Task: estimate the PET-OMat-S (machine-learned potential) result for C2 Hf1 V1 W1 in R3m, No. 160.
Answer: volume 12 Å³/atom

Q: What does PBE give for rock salt SrS in Fm-3m, No. 225 (uniaxially strained by -1% along [001])?
A: The volume is 28 Å³/atom.
As measured, unstrained SrS (Fm-3m) has a volume of 27.26 Å³/atom (diffraction).